Simulation summary

crystal & symmetry & system & theory & remark & result & experiment \\
\hline
intermetallic CuCd & Pm$\bar{3}$m & +1% biaxial strain parallel to (001) & DFT-r2SCAN & - & lowest zone-centre optic mode frequency (negative when imaginary) 158.1 cm^-1 & - \\
ordered Sn$_{0.5}$Ge$_{0.5}$S$_{0.5}$Se$_{0.5}$ & - & nanosheet, uniaxial strain of +2% parallel to the shortest primitive vector & GLLB-SC & - & electron effective mass 0.17 m0 & - \\
intermetallic Co$_2$TiAl$_4$ & Cm & - & DFT (LDA) & - & mean atomic volume 13 A^3/atom & - \\
ordered Sn$_{0.25}$Si$_{0.25}$Ge$_{0.5}$ & P31m & +1.5% biaxial strain parallel to (0001) & DFT-PBEsol & - & cell parameter a 7.223 Å; unit-cell edge length c 6.753 Å; theoretical density 4.769 g/cm³; avg. NN distance r$_{NN}$ 2.469 Å; shortest Si–neighbor distance in the first coordination shell 2.411 Å; longest Si bond length in the first coordination shell 2.565 Å & - \\
lanthanum ruthenium aluminum oxide (La$_2$RuAlO$_6$) & Fm$\bar{3}$m & - & DFT (LDA) & - & formation enthalpy -3.0 eV per atom & - \\
In$_3$PAs$_2$ & I$\bar{4}$m2 & - & r2SCAN0 & - & calculated bandgap energy 1.2 eV & In3PAs2 (alloy, F-43m): band gap = 0.7 eV (0 K, transmission edge and photoluminescence) \\
ordered CaSn$_{0.5}$Ge$_{0.5}$F$_4$ & P4mm & lattice fixed to that of Sr$_2$SnGeF$_8$ & DFT (LDA) & doubtful & hole conductivity effective mass (directional harmonic mean) 6.223 m0 & - \\
SnSe$_2$O$_6$ & Pa$\bar{3}$ & uniaxial [001] strain of +1.5% & PET-MAD-S 1.6 (machine-learned potential) & - & mean atomic volume 15 A^3/atom & - \\